According to r2SCAN+rVV10, TlHg<sub>2</sub>Br<sub>5</sub> (No. 11) has a V/N of 32 Å³ per atom.

According to r2SCAN+rVV10, InTaI<sub>6</sub> (No. 163) has a V/N of 39 Å³ per atom.

At the r2SCAN level, MnCo2P (Fm-3m) shows a highest magnetic moment on any atom of 3.35 μB, a μ<sub>0M</sub> of 1.61 T, an abs((N_↑ − N_↓)/(N_↑ + N_↓)) at E<sub>F</sub> of 100 % and a magnetic energy difference ΔE = E<sub>other</sub> − E<sub>FM</sub> (lowest-energy other order) of 189 meV per magnetic atom.

According to r2SCAN, Pb<sub>2</sub>FeSbO<sub>6</sub> (No. 5) has a ΔH<sub>f</sub> of -1.4 eV/atom.

According to r2SCAN+rVV10, iron diantimonide (No. 58) has a ΔH<sub>f</sub> of 0.1 eV/atom. As measured, it has a formation enthalpy of -15.1 kJ/mol, or -0.0522 eV/atom (298 K).

According to r2SCAN, RbSbS2 (C2/c) has a V/N of 33 Å³ per atom. Measurements on RbSbS2 (P1) find a volume of 29.52 Å³/atom (diffraction).

At the GW (G0W0@r2SCAN) level, chalcopyrite MgSiP2 (I-42d) (start: r²SCAN) shows a computed energy band gap of 2.3 eV. As measured, MgSiP2 (I-42d) has a band gap of 2.34 eV (chalcopyrite, UV-vis-NIR transmittance).

At the r2SCAN level, Ba<sub>9</sub>Pd (No. 11) shows a magnetic moment per atom of 0.0 μB/atom.

According to r2SCAN, K<sub>2</sub>CaZnF<sub>6</sub> (No. 225) has a theoretical density of 3.28 g cm⁻³, a decomposition energy ΔE<sub>d</sub> (compound minus competing phases) of 20 meV per atom and an E<sub>coh</sub> of 4.32 eV/atom.

At the r2SCAN+U level, WBr2Cl (Fddd) shows a V/N of 29 Å³ per atom.

According to DD-r2SCANH with spin-orbit coupling, cubic InScCs₂F₆ (Fm-3m) has a bandgap difference (lowest direct − fundamental, DD-r2SCANH) of 0.26 eV.

According to r2SCAN, CeCo2Si2 (I4/mmm) has a shear modulus of 76 GPa and a Young's modulus of 190 GPa.